DFT results

With r²SCAN, we obtain for chalcopyrite AlAgTe₂ a modulus of elasticity in shear of 18 GPa and a Young's modulus E of 47 GPa. Calculations on InBaNaAs₂ in I4̄m2, no. 119 with r2SCAN+rVV10 yield a volume per atom of 26.7 A^3/atom. Calculations on PtXeF6 in P-1 with r²SCAN yield a density ρ of 4.94 g/cm³, an energy above the lowest-energy combination of other phases of 15 meV per atom, a cohesive energy of 2.48 eV per atom and a total density of states (TDOS) at E_F of 0.64 per eV per atom. With r²SCAN, we obtain for antifluorite Li₂S in Fm3̄m, no. 225 a volume per atom of 15.3 A^3/atom. As measured, Li2S (Fm-3m) has a volume of 15.62 Å³/atom (diffraction). Calculations on PbSm₃N in Pm3̄m, no. 221 with r2SCAN, from the Fermi surface yield an average unscreened plasma frequency of 4.14 eV. Calculations on Mn₂KP₂ in I4/mmm, no. 139 with HSE06 yield a site magnetic moment (max.) of 3.99 μ_B, a saturation magnetization of 0.00 T and an energetic preference for ferromagnetism over the lowest-lying alternative ordering of -156 meV per magnetic atom. With r2SCANh, we obtain for Cu₃Ag₅S₄ in Pmm2, no. 25 a volume per atom of 19.4 A^3/atom. Calculations on NbCsI₃ in P6₃/mmc, no. 194 with PBE yield a total magnetic moment per atom of 0.00 Bohr magnetons per atom.